DFT results

orthorhombic PbBr2 was studied in optB86b-vdW, where its formation energy per atom equals -0.9 eV per atom. Experimentally, PbBr2 (Pnma) has a formation enthalpy of -66.3 kcal/mol (298 K).

Within mBJ, Rb5Li6B11O22 (C2) (on the r2SCAN structure) is found to have a theoretical smallest direct gap of 7.65 eV.

Within GGA-PBEsol, A15 Nb3Ge is found to have an a-axis lattice constant of 5.105 Å. As measured, it has a = 5.17 Å (A15, prepared from the melt, probably Ge-deficient).

TaKO3 (Pm-3m, #221) was studied in BEEF-vdW, where its compressional wave velocity vp equals 7.13 km s⁻¹, its transverse sound speed cT equals 4.24 km s⁻¹ and its Debye temperature θD equals 590 K. In the lab, it shows a Debye temperature of 594 K (cubic perovskite, from elastic constants).

Co3O4 (Fd-3m) was studied in MS2 (remark: without LO-TO splitting), where its ω_max(Γ) equals 695 1/cm. Measurements on Co3O4 (Fd-3m) find a highest zone-centre phonon of 691 cm⁻¹ (normal cubic spinel, Raman).

Within BEEF-vdW, rock-salt ThS is found to have an a-axis lattice constant of 5.734 Å. Experimentally, ThS (Fm-3m) has a = 5.682 Å (diffraction).

In2MgS4 (Imma, #74) (single point on the r2SCAN geometry) was studied in evGW0, where its theoretical smallest direct gap equals 2.42 eV.

Be4B (P4/nmm, #129) was studied in r²SCAN, where its E_coh equals 4.29 eV per atom.

Within PET-OMat (a learned potential that was trained on PBE), at its own relaxed structure and not DFT's, L21 AlTaNi2 is found to have a mean atomic volume of 13 Å³/atom.

Within GGA-PBEsol, CsCl-type AlNi is found to have a stiffness matrix element C33 of 227 GPa, a stiffness matrix element C44 of 128 GPa and a stiffness matrix element C66 of 128 GPa. As measured, it has a C44 of 113 GPa (β2 (CsCl type), single crystal, 298 K).

Within DD-RSH-CAM with spin-orbit coupling, Cs3Sb2I9 (P-3m1) (on the r2SCAN+rVV10 structure) is found to have a theoretical smallest direct gap of 2.17 eV.

half-Heusler NiTiSb was studied in DFT-LDA, where its spin moment per Ti atom equals 0.00 Bohr magnetons.

Within GGA-PBEsol, SiS2-type BeCl2 is found to have an a-axis lattice constant of 5.693 Å, a b lattice parameter of 10.499 Å and a lattice constant c of 5.197 Å. As measured, it has a = 5.285, b = 9.807, c = 5.227 Å (diffraction, on the paper's own axes).

Within BEEF-vdW, huntite-type GdFe3B4O12 is found to have a spin moment per Gd atom of 6.84 Bohr magnetons and a spin moment per Fe atom of 3.83 Bohr magnetons.

B19 PtTi (Pmma, #51) was studied in AM05, where its a-axis lattice constant equals 4.564 Å, its b lattice parameter equals 2.737 Å and its lattice constant c equals 4.818 Å. Experiment gives it a = 4.55 Å (powder, X-ray diffraction, on the paper's own axes).

hexagonal La2O2S (P-3m1, #164) was studied in r2SCAN+rVV10, where its theoretical band gap equals 3.3 eV.

Within revPBE, diamond (C) is found to have a νTO(Γ) of 1281 1/cm and a LO(Γ) frequency of 1281 1/cm. Experiment gives it a zone-centre TO phonon of 1332 cm⁻¹ (diamond, 12C isotope, Raman) and a zone-centre LO phonon of 1333 cm⁻¹ (diamond, 300 K).

K2SiO3 (P21/c) was studied in rVV10, where its formation energy per atom equals -2.5 eV per atom. As measured, K2SiO3 (phase not stated) has a formation enthalpy of -357.1 kcal/mol, or -2.581 eV/atom (single crystal, 298 K).

Within RPBE, Al4W (Cm, #8) is found to have a mean atomic volume of 16 Å³/atom.

BaPd(IO3)4 (P1) was studied in r2SCANh, where its theoretical smallest direct gap equals 3.45 eV. When it is measured, the band gap is 1.97 eV (UV-vis diffuse reflectance).

Within RPBE, NaAl11O17 (P63/mmc) is found to have a mean atomic volume of 11 Å³/atom. In the lab, it shows a volume of 10.53 Å³/atom (diffraction).

Within revPBE, CrPdO2 (R-3m, #166) is found to have an a-axis lattice constant of 2.960 Å and a lattice constant c of 18.394 Å. As measured, CrPdO2 (R-3m) has a = 2.923, c = 18.093 Å (delafossite, 300 K, hexagonal setting, synchrotron X-ray powder diffraction).

defect chalcopyrite Ga2ZnS4 was studied in MS2, where its formation energy per atom equals -0.8 eV per atom.

Within DD-r2SCANH with spin-orbit coupling, rhombohedral CsGeI3 (after r2SCAN+rVV10 structural relaxation) is found to have a theoretical smallest direct gap of 1.18 eV. Experiment gives CsGeI3 (R3m) a band gap of 1.6 eV.